DFT results

With WC, we obtain for FePtPdNi (#47) (-1% strain applied along the [010] axis) a DOS within ~0.2 eV of EF of 0.859 states/eV per atom, a Fermi-surface average of vF of 3.201 10⁵ m/s, a spin polarization ratio near the Fermi energy of -53.15 % and a largest local spin magnetic moment μ_spin of 3.138 μ_B.

Calculations on TaWPt₂Te₈ (#10) with r2SCAN (remark: doubtful: it relaxed to a cell whose proportions differ from the given one's by over 8%) yield an atomic volume of 28 Å^3/atom.

With PBE, we obtain for Ca₄PSbO (#107) a CBM effective mass of 0.25 mₑ.

With PBE, we obtain for a nanosheet of ZrTiSn₂S₈ (in-plane εxx = εyy = +1.5%) an electron affinity (EA) of 6.3 eV.

Calculations on AlNO₄ (#154) with SevenNet-l3i5+D3(BJ) (machine-learned potential) yield an atomic volume of 10 Å^3/atom.

With PBE, we obtain for K₄Li₂AsP (#38) ((001) biaxial strain, ε∥ = +3%, ε⊥ = 0) a ⟨dNN⟩ of 2.949 Å, a smallest first-neighbour distance of lithium of 2.413 Å and a longest Li bond length in the first coordination shell of 2.512 Å.

With r2SCAN, we obtain for zinc-blende gallium bismuthide (#216) (remark: without LO-TO splitting) a highest-frequency Γ mode without LO–TO splitting of 183 cm-1.

With r2SCAN, we obtain for LiAuBr₂ (#166) an E_form of -0.8 eV/atom.

With PBE+D3(BJ), we obtain for indium monotelluride (#160) (lattice fixed to that of InSe) (remark: without LO-TO splitting) a highest-frequency Γ mode without LO–TO splitting of 235 cm-1.

Calculations on ScYAl₂O₆ (#164) with rSCAN yield a calculated Eg (direct) of 4.970 eV.

With PBE, we obtain for PbSi₂Ge₃ (#156) a DOS within ~0.2 eV of EF of 0.140 states/eV per atom.

Calculations on α-germanium telluride (#160) with optB88-vdW yield a calculated Eg (direct) of 0.933 eV.

With AM05, we obtain for InGaAsSb (#25) an E_form of -0.2 eV/atom.

With PBE+rVV10L, we obtain for Cu3CoNi2P3 (Amm2) a total DOS at the Fermi energy of 0.523 states/eV per atom.

With PBEsol, we obtain for cubic perovskite cesium germanium iodide an atomic volume of 41 Å^3/atom. In experiments on CsGeI3 (R3m), the volume is 42.79 Å³/atom (293 K, diffraction).

With GFN1-xTB (tight binding), we obtain for α-Ti (P63/mmc) (+1.5% biaxial strain in the (0001) plane, other dimensions held) a strain energy of 11.82 meV per atom and a mean biaxial stress (tension positive) of 5.029 GPa.